4H-ZnS, +3.6% biaxial strain in the (0001) plane, other dimensions held by DFT-PBE → nearest-neighbor distance averaged over all atoms 2.391 angstrom, shortest Zn–neighbor distance in the first coordination shell 2.389 angstrom, longest center-to-vertex distance in the Zn coordination polyhedron 2.425 angstrom
Ni2Si (Fm-3m) by DFT-PBE → volume per atom 13 A^3/atom [measured: Ni2Si (P63/mmc): volume = 10.51 Å³/atom (diffraction)]
zinc-blende CdSe (F-43m) by GW (G0W0@PBEsol) → calculated minimum direct energy gap 1.208 eV [measured: band gap = 1.7 eV (zincblende, 300 K)]
Ta2MoCo9 (R3m) by DFT-PBEsol → formation energy from the elements -0.2 eV atom⁻¹
rock-salt ZrN by DFT-r2SCAN → D(E) averaged from about 0.2 eV below to about 0.2 eV above E_F 0.327 states/eV per atom, average Fermi velocity 10.38 10⁵ m/s
Na2PdBr3Cl (Amm2) by DFT-r2SCAN → formation energy from the elements -1.3 eV atom⁻¹
CoPS3 (C2/m) by DFT-HSE06 → maximum atom-resolved spin moment 0.905 μB [measured: ordered moment = 3.5 μB (monoclinic layered, single crystal, for Co, 10 K, single-crystal neutron diffraction)]
In3GaSe3S (P3m1), -2% biaxial strain in the (0001) plane by r2SCAN+D3(BJ) → E_strained − E_unstrained 6.964 meV per atom, average in-plane stress (tensile positive) -2.088 GPa
ordered Ge0.75Si0.25 (R3m) by GFN1-xTB (tight binding) (remark: without LO-TO splitting) → highest-frequency Γ mode without LO–TO splitting 322 cm-1
Hf2TaS3Se3 (P3m1), -3.6% biaxial strain in the (0001) plane, other dimensions held by DFT-PBEsol → D(E) averaged from about 0.2 eV below to about 0.2 eV above E_F 0.310 states/eV per atom
Ni4AlAs3 (P-3m1), P-3m1 order with 25% unlike pairs by DFT-PBE → D(E) averaged from about 0.4 eV below to about 0.4 eV above E_F 0.519 states/eV per atom
Sb2S3, freestanding sheet by DFT-HSE06 → calculated minimum direct energy gap 1.361 eV
Hf2ZrTiN4 (P2/m), +2% biaxial strain in the (100) plane by DFT-PBEsol → D(E) averaged from about 0.2 eV below to about 0.2 eV above E_F 0.357 states/eV per atom, average in-plane stress (tensile positive) 9.569 GPa
RbTiSSe (Pmm2) by PET-OMat-S (machine-learned potential) → softest optical mode frequency at q = 0 (negative if unstable) 48.09 cm-1
ordered In0.5Ga0.5N (P-4m2) by SevenNet-0 (machine-learned potential) → volume per atom 14 A^3/atom
EuIn2Al2 (Imm2) by DFT-PBE → volumetric mass density 5.802 g/cm³, nearest-neighbor distance averaged over all atoms 2.855 angstrom, a-axis length 4.498 angstrom, lattice constant b 4.757 angstrom, cell length c 11.65 angstrom, mean distance d_avg of the 16 nearest atoms from the Eu site 3.626 angstrom
PdNiGe2 (P21/m), +3% biaxial strain in the (010) plane by DFT-PBE → D(E) averaged from about 0.2 eV below to about 0.2 eV above E_F 0.361 states/eV per atom, E_strained − E_unstrained 6.369 meV per atom, average in-plane stress (tensile positive) 2.481 GPa
Ni4In3Al3 (P2/m), +1.2% uniaxial strain along [100] by DFT-PBE (remark: doubtful) → E_strained − E_unstrained 1.076 meV per atom
Cd6Se5Te (Cm) by Stillinger-Weber (force field) → Hill-averaged shear modulus G_H 28.59 GPa, aggregate Young's modulus Y (VRH) 72.32 GPa, Poisson's ratio ν_H in the Hill approximation 0.265, v_L (polycrystal) 3.932 km s⁻¹, speed of sound (shear waves, polycrystal) 2.224 km s⁻¹, θ_D^el 240.6 K
CSi3 (P3m1), +0.5% uniaxial strain along [0001] by DFT-PBEsol → D(E) averaged from about 0.2 eV below to about 0.2 eV above E_F 0.254 states/eV per atom, average Fermi velocity 5.777 10⁵ m/s, E_strained − E_unstrained 0.384 meV per atom, uniaxial stress (tension positive) 1.114 GPa
MoRu9 (P-6m2) by GFN1-xTB (tight binding) → volume per atom 15 A^3/atom
Hf2MoN3 (P-3m1) by DFT-r2SCAN → D(E) averaged from about 0.2 eV below to about 0.2 eV above E_F 0.442 states/eV per atom
GaAlBAs3 (C2221) by DFT-r2SCAN (remark: doubtful: it includes the strain energy of another functional's geometry) → formation energy from the elements -0.3 eV atom⁻¹
SnSiGe2 (R3m), +3% biaxial strain in the (0001) plane, other dimensions held by DFT (LDA) → D(E) averaged from about 0.2 eV below to about 0.2 eV above E_F 0.039 states/eV per atom, E_strained − E_unstrained 20.82 meV per atom, average in-plane stress (tensile positive) 4.345 GPa
HfSiO4 (P-421m) by MACE-MPA-0 (machine-learned potential) → volume per atom 10 A^3/atom [measured: HfSiO4 (I41/amd): volume = 10.73 Å³/atom (diffraction)]
TaVO5 (P21/m), -2% uniaxial strain along [100] by DFT-r2SCAN → longest center-to-vertex distance in the Ta coordination polyhedron 2.242 angstrom, average lateral strain 0.309 %
In6GeS (P-6m2) by DFT-PBE → volumetric mass density 5.241 g/cm³, nearest-neighbor distance averaged over all atoms 2.747 angstrom, a-axis length 4.883 angstrom, cell length c 12.18 angstrom, mean distance d_avg of the 2 nearest atoms from the Ge site 2.771 angstrom
IrCo2NiAl4 (Pmm2) by DFT-r2SCAN (remark: doubtful: it includes the strain energy of another functional's geometry) → formation energy from the elements -0.7 eV atom⁻¹
Al2Ga2SiO8 (C2/m) by DFT (LDA) → electron band mass 0.38 m0
HfSnSe4 (P2/m) by optB88-vdW → formation energy from the elements -0.8 eV atom⁻¹
KCO2 (Pbam), +4.5% shear strain between [010] and [001] by DFT-HSE06 → calculated energy gap 4.5 eV
ordered Sn0.5Ge0.5O2 (Pmn21), +2% biaxial strain in the (010) plane by PET-OMat-S (machine-learned potential) → volume per atom 11 A^3/atom